Compound	Space group	Case	Theory	Result	lab value
β-Mg2P2O7	C2/m	-	MACE-MPA-0 (machine-learned potential)	volume per atom 11.0 Å3/atom	volume = 10.69 Å³/atom (diffraction)
ordered Al0.25In0.75P	P-43m	+2% uniaxial strain along [110]	DFT (r2SCAN)	calculated band gap 1.56 eV	Al0.25In0.75P (alloy, P63mc): band gap = 2.05 eV (nanostructure, 300 K, cathodoluminescence)
WTa2N3	P-6	-2.25% uniaxial strain along [0001], other dimensions held	DFT (PBE)	calculated band gap 0.00 eV	-
AlGa2BAs4	Pm	-1.5% uniaxial strain along [100]	PBEsol0	calculated band gap 1.84 eV	-
WS2	P6_3/mmc	-	SevenNet-l3i5+D3(BJ) (machine-learned potential)	single-crystal elastic constant C44 10.47 GPa; Hill-averaged Poisson ratio 0.284	-
MnSnBi	Fmmm	-2.25% biaxial strain in the (010) plane, other dimensions held	DFT (PBE)	mean nearest-neighbour (NN) spacing 2.862 Å; shortest Mn–neighbor distance in the first coordination shell 2.746 Å; d_max from Mn to its first coordination shell 2.928 Å	-
ordered W0.5Mo0.5S1.5Te0.5	P3m1	-3% biaxial strain in the (0001) plane	HSE06@PBE	calculated band gap 1.07 eV	-
nitratine (NaNO3)	R-3c	-	HSE06@PBE	calculated minimum direct band gap 5.479 eV	-
ordered W0.5Mo0.5N	P3m1	-1.6% biaxial strain in the (0001) plane	DFT-LDA	mean density of states in a window of roughly ±0.2 eV centred on EF 0.356 states/eV per atom	-
HfSn2SiO8	Cmm2	-2.25% uniaxial strain along [010], other dimensions held	DFT-LDA	mh* (harmonic average over directions) 1.650 m_e	-
Ta3VO10	Amm2	-	DFT (r2SCAN)	volume per atom 16.3 Å3/atom	-
Ir2Co3Si10	C2/m	-	DFT (PBE)	mean density of states in a window of roughly ±0.4 eV centred on EF 0.339 states/eV per atom	-